Computed values

When C substituting for Si at the Σ5 (310)[001] symmetric tilt grain boundary in fluorite CoSi2 (one solute atom per 0.89 nm²) is calculated with r2SCAN (remark: not checked against measurements; the host has moments that may be an artifact; the fracture surfaces are metastable), the Rice-Wang strengthening energy per solute atom (positive = strengthening, negative = embrittling), solute left at its as-cleaved site is 0.31 eV, the change in work of separation per area, solute retained at the site exposed by cleavage is 0.06 J/m² and the segregation energy at the free surface without solute redistribution after cleavage, zero at a substitutional site in bulk CoSi2 (negative = segregates) is -1.82 eV.
When the reaction Hf(N(CH3)2)2N* → Hf(N(CH3)2)2* + N* on Hf/N-terminated HfN(100) is calculated with r2SCAN+rVV10//rev-vdW-DF2 (remark: this method puts whole depositions too far uphill; the program warned about an electronic state), the energy change of the surface reaction, each species adsorbed on its own is 2.53 eV.
We ran r2SCAN+rVV10 on a substrate-free ZrO2 film with a thickness of 8 cation layers, cut parallel to the (101) plane of the polar Pca21 crystal (polar axis along c, 1 × (O → 2 F) per face per 37 Å² cell, face polarity as cut) (remark: not checked against measurements; the film left that phase as it relaxed, and what it became depends on the search) and found that its mean bond length of F bound to 1 cation (at the polarization's negative face) is 1.92 Å, its mean Bader charge of F bound to 1 cation (at the polarization's negative face) is -0.70 e, its average bond length of 2-fold coordinated F at the negative polar surface is 2.20 Å, its average Bader charge of F bonded to 2 cations at the negative polar face is -0.78 e, its average bond length of 3-fold coordinated O at the negative polar surface is 2.11 Å and its average Bader charge of O bonded to 3 cations at the negative polar face is -1.30 e.
When cleavage of the WOCl4–C2H4 bond in gas-phase WOCl4(C2H4) is calculated with B2GP-PLYP-D3(BJ)//ωB97X-D3(BJ) (remark: not checked against measurements), the BDE(0 K) is 0.34 eV.
We ran HSE06 on an O vacancy near the interface of amorphous SiO2 on amorphous InGaZnO4 (model 2) (6.4 Å into the amorphous InGaZnO4 from interface 2, at a site bonded to 2 Ga + 1 In + 1 Zn) (remark: one site in one model; one charge is only metastable; the glass itself may hold the carrier; includes a wider rearrangement of the stack; not converged with the cell's size; a lower structure may be missing; this method missed its lab check; includes rebonding) and found that its configuration-coordinate difference ΔQ between the +2 and 0 charge states is 24.3 amu^½ Å.
We ran LAK on r2SCAN geometries on an O atom (bonded to 3 In and 1 Ga; 3.10 Å from the defect) at an O vacancy holding one H (charge +1; as H on metal; the missing O was bonded to 1 In, 1 Ga and 1 Zn; nearest metals In at 2.0 Å, Zn at 2.0 Å, Ga at 3.4 Å, In at 3.6 Å and Zn at 4.1 Å) in reduced-density amorphous InGaZnO4 (ρ = 4.75 g cm⁻³) (remark: such values missed their lab check; a learned potential made the glass) and found that its ¹⁷O NMR quadrupolar coupling parameter C_Q is -3.59 MHz.
We ran r2SCAN+rVV10 on tricarbonyl(2,3-dimethylbutadiene)ruthenium adsorbed on a full inhibitor layer of butylphosphonic acid (bound by BuPO3H2 → PC4H10O3* + ½ H2; 5.4 per nm²) on pristine Cu(111) (1.48 nm² of surface per supercell) and found that its smallest adsorbate–inhibitor H–H separation is 2.20 Å, its h(Ru) of the precursor above the uppermost heavy atom of the unperturbed layer is 4.0 Å and its sum of the Bader net atomic charges over the adsorbed molecule is -0.01 e.
When a substitutional Nb impurity in tantalum (space group Im-3m, no. 229) is calculated with r2SCAN (remark: the same calculation in PBEsol missed its lab check), the isotropic elastic dipole (positive for lattice expansion) is -0.1 eV.
When the surface reaction cyclo[C(CCH)CHCH(O)CHCH](ads) → cyclo[C(CC)CHCH(O)CHCH](ads) + H(ads) on Ru(10-11) is calculated with r2SCAN+rVV10//rev-vdW-DF2 (remark: not checked against measurements), the energy change of the surface reaction, each species adsorbed on its own is -0.17 eV.
When an H atom (neighbours Ga at 1.61 Å (which has 3 O); nearest O at 2.55 and 2.64 Å) at an O vacancy holding one H (charge 0; as H on metal; the missing O was bonded to 1 In and 2 Ga; nearest metals Ga at 1.9 Å, In at 2.6 Å, Ga at 2.7 Å, In at 3.0 Å and In at 3.6 Å) in a-In–Ga–Zn–O with cation ratio In:Ga:Zn = 1:2:1 is calculated with HSE06 on r2SCAN geometries (remark: a learned potential made the glass; this form is never the stable one in HSE06), the s-orbital spin population in the atom's PAW sphere is 0.006 electrons.
We ran r2SCAN on an O atom (neighbours Zn at 1.93 Å (which has 3 O), Zn at 1.97 Å (4 O), Zn at 1.97 Å (4 O), In at 2.30 Å (6 O); 3.16 Å from the defect) at an O vacancy (charge +1; the missing O was bonded to 2 In and 3 Zn; nearest metals Zn at 1.9 Å, In at 2.2 Å, Zn at 2.4 Å, Zn at 2.6 Å and In at 2.6 Å) in In-Zn-O in the amorphous phase (In:Zn at. ratio 1:1) (remark: a learned potential made the glass; it may ionize in a larger cell; this form is never the stable one in HSE06) and found that its s-orbital spin population in the atom's PAW sphere is 0.004 electrons and its p-projected spin density integrated over the atomic PAW sphere is 0.046 electrons.
When the elementary step CCHCHCHCC* + O* → CCCHCHCC* + OH* on Mo(321) is calculated with r2SCAN+rVV10//rev-vdW-DF2 (remark: not checked against measurements), the energy change of the surface reaction, each species adsorbed on its own is 0.57 eV.
When tricarbonyl(1,3-cyclohexadiene)ruthenium adsorbed on amorphous SiO2 with 4.1 OH per nm² (1.45 nm² cell) is calculated with transition-state theory on rev-vdW-DF2//r2SCAN+rVV10 (remark: not checked against measurements; one patch of a glass that a learned potential made; the slab has a lower form), the Arrhenius activation energy of molecular desorption at 250 °C is 0.70 eV, the log10[k_des,mol (s⁻¹)] at 150 °C is 10.7 and the log10[k_des,mol (s⁻¹)] at 250 °C is 12.3.
When the reactant complex of the gas-phase protolysis Rh(acac)3 + CH3OH → Rh(CH3O)(acac)2 + Hacac (singlet; Hacac: acetylacetone (enol), acac: acetylacetonate) is calculated with PW6B95-D3(BJ)//ωB97X-D3(BJ) (remark: not checked against measurements), the 298 K enthalpy referenced to the isolated reactants is -34.7 kJ/mol.
We ran PBE0-D3(BJ)/SMD//B3LYP-D4 with 12 explicit outer waters on the deprotonation of [In(C2H7O7P2)(H2O)4]²⁺ in water to give [In(C2H6O7P2)(H2O)4]⁺ and H⁺ (ligand, in any protonation state: 1-hydroxyethane-1,1-diphosphonate) (remark: the same calculation in ωB97M-V/SMD missed its lab check; the method's mean absolute error on like measurements is 2.2 log units) and found that its −log₁₀ K_a (T = 25 °C) is -0.9.
When wurtzite GaN co-doped with Ca (12.5% of cation sites) and Si (12.5% of cation sites) (stress-free, one Ga36Ca6Si6N48 SQS, homogeneous ferroelectric reversal along the path through the layered-hexagonal nonpolar reference) is calculated with LDA (remark: not checked against measurements), the polarization switching barrier is 389.4 meV per formula unit, the energy of the switched state relative to the initial state, with the dopant sites unchanged is -4.2 meV per formula unit and the c-axis spontaneous polarization, half the polarization change on switching is 132.1 μC/cm².
We ran RPBE//rev-vdW-DF2 on the (001) surface of ScSi (space group Cmcm) (axes: 4.0 × 9.9 × 3.7 Å) (remark: not checked against measurements) and found that its surface energy is 1.22 J/m².
When the Al(CH3)3F + TiF3 → Al(CH3)2F + Ti(CH3)F3 reaction with all species adsorbed on Al-terminated Al3Ti(110) is calculated with harmonic transition-state theory on RPBE//rev-vdW-DF2, the log10 of the site-normalized forward rate constant in s⁻¹ at unit coverages, 200 °C is 9.6, the log10 of the site-normalized forward rate constant in s⁻¹ at unit coverages, 300 °C is 10.1, the log10 of the site-normalized forward rate constant in s⁻¹ at unit coverages, 400 °C is 10.5 and the 300 °C reverse rate constant per site at unit coverages, log10(k/s⁻¹) is 5.8.
When the reaction CH3C(O)CC(CH2)O* + O* → CH3C(O)CC(CH)O* + OH* on Ir(211) is calculated with rev-vdW-DF2, the C–H distance in the transition state, breaking bond is 1.46 Å, the d(H–O) at the transition state for the incipient bond is 1.22 Å, the magnitude of the imaginary frequency at the transition state in the rigid-slab approximation is 1544 cm⁻¹, the total net Bader charge of the adsorbed species in the TS geometry is -1.40 e and the ZPE(TS) − ZPE(reactant state) is -0.15 eV.
We ran PBE0-D3(BJ)//ωB97X-D3(BJ) on gaseous CF3CN (name: trifluoroacetonitrile) and found that its IP_vert is 13.96 eV and its adiabatic ionization energy is 13.51 eV.
When C on Al's site in In3AlAs4 (space group P-43m) (an ordered alloy) is calculated with r2SCAN+rVV10, the distance between C and its nearest neighbor As in the 0 charge state is 2.12 Å and the C off-site displacement, q = 0 is 0.01 Å.
When a Na-for-Hf substitution in monoclinic hafnia (space group P2_1/c, no. 14) (spin magnetic moments of 1 and 0 μB in charge states 0 and -1, respectively, metastable in charge state 0) is calculated with HSE06, the transition level ε(0/-) measured from the VBM is 1.04 eV and the transition level ε(0/-) measured down from the CBM is 4.68 eV.
We ran ωB97M-V/SMD//B3LYP-D4 on aqueous H2O2 oxidation, with HCl participating, of the Si–Ge bond in a cluster mimicking SiGe (SiH2(GeH3)-GeH3) (one-step oxidation by 1 molar preassociated etchant with 3 added explicit waters) (remark: this method missed its lab check; ωB97M-V's barriers for Ge and SiGe are far above those from measured etch rates) and found that its gas-phase electronic energy component of the Gibbs free energy of activation at 25 °C is 76.5 kJ/mol, its contribution of implicit solvation to the free energy of activation at 25 °C is 19.0 kJ/mol, its zero-point vibrational energy (ZPVE) contribution to the Gibbs energy of activation at 25 °C is -4.4 kJ/mol, its thermal enthalpy term in the activation free energy at 25 °C is 2.6 kJ/mol and its −TΔS contribution to ΔG‡ at 25 °C is 45.8 kJ/mol.
When K on Si's site in 3C-SiC (space group F-43m) is calculated with r2SCAN with HSE06 band edges, the zero-phonon transition energy for hole capture by the q = 0 defect is 1.50 eV, the lattice relaxation energy for hole capture by the 0 charge state is 0.19 eV, the mean phonon energy ħω for hole capture at q = 0 is 85 meV, the lower limit of the Huang-Rhys parameter for hole capture at q = 0 is 2.2, the classical NMP hole-capture barrier (initial charge state 0) is 2.33 eV and the 300 K emission peak width (FWHM) for capture of a VBM hole by the 0 charge state is 0.31 eV.
We ran RPBE on LuRu (space group Pm-3m) and found that its lattice constant a is 3.3707 Å. When LuRu (Pm-3m) is measured, a = 3.329 Å (diffraction).
We ran transition-state theory on ωB97M(2)//PBE0-D3(BJ) on the gas-phase reaction TiCp2Cl2 + HF → TiCpFCl2 + CpH (remark: not checked against measurements; the barrier from the reactants' complex may be much higher) and found that its log10 of the effective first-order rate constant in s⁻¹ for 100 Pa of coreactant at 200 °C is -13.3, its log10 of the effective first-order rate constant in s⁻¹ for 100 Pa of coreactant at 300 °C is -10.5 and its log10 of the effective first-order rate constant in s⁻¹ for 100 Pa of coreactant at 400 °C is -8.5.
When calcium-doped tetragonal Hf0.5Zr0.5O2 (space group P42/nmc) with Ca on 3.12% of its cation sites and compensating vacancies on 1.56% of its O sites (in-plane lattice fixed to the polar phase's (111) plane at -1% biaxial strain, most stable orientation of this phase, one Zr16Hf15CaO63 special quasirandom structure) is calculated with r2SCAN+rVV10 (remark: the tetragonal cell is distorted, and is tetragonal only on average), the average Born effective charge of Ca is 2.53 e, the average Born effective charge of Hf is 5.22 e, the average Born effective charge of Zr is 5.37 e and the average Born effective charge of O is -2.65 e.
We ran RPBE + Boltzmann transport on RhTe (space group P63/mmc) (remark: the same calculation in r2SCAN missed its lab check) and found that its ρ_ph along the a axis at 295 K is 26.5 uOhm cm, its electrical resistivity due to phonon scattering at 295 K, current along c is 23.4 uOhm cm and its average electrical resistivity over crystal directions at 295 K, phonon scattering only is 25.4 uOhm cm.
We ran harmonic transition-state theory on optB88-vdW//rev-vdW-DF2 on the reaction Ti(CH3CH(CH3)O)2N* → Ti(CH3CH(CH3)O)2* + N* on N/Ti-terminated TiN(100) (remark: the same calculation in rev-vdW-DF2 missed its lab check on barriers) and found that its log10 of the forward rate constant in s⁻¹ at 200 °C is -16.9, its log10 of the forward rate constant in s⁻¹ at 300 °C is -11.7, its log10 of the forward rate constant in s⁻¹ at 400 °C is -8.0 and its 300 °C reverse rate constant per site at unit coverages, log10(k/s⁻¹) is 10.9.
When the product complex of the gas-phase ligand exchange Ni(CH2CHCH2)Cp + AlH3 → NiH(CH2CHCH2) + AlH2Cp (spin-zero state) is calculated with PBE0-D3(BJ)//ωB97X-D3(BJ) (remark: not checked against measurements), the 298 K enthalpy referenced to the isolated reactants is -123.4 kJ/mol.
We ran r2SCAN+rVV10//rev-vdW-DF2 on the surface reaction CH3NHCHCH2_ads → CH3NHCHCH_ads + H_ads on CoSi(100), Co/Si termination (remark: not checked against measurements; the slab's lower magnetic state isn't used) and found that its energy change of the surface reaction, each species adsorbed on its own is 0.57 eV.
When the reaction F* + BF2* → BF3 (ligand's removal by a reducing agent's fragment; following BF3 → BF2* + F*; the grafted B is bonded to two Rh of the surface) on pristine Rh(111) surface (slab model with a 0.99 nm² lateral cell) is calculated with transition-state theory on r2SCAN+rVV10 (remark: not checked against measurements; r2SCAN+rVV10's magnetism here may be an artefact), the log10(k/s⁻¹) at 100 °C is 10.4, the log10(k/s⁻¹) at 200 °C is 10.9, the log10(k/s⁻¹) at 300 °C is 11.1 and the log10(k/s⁻¹) at 400 °C is 11.3.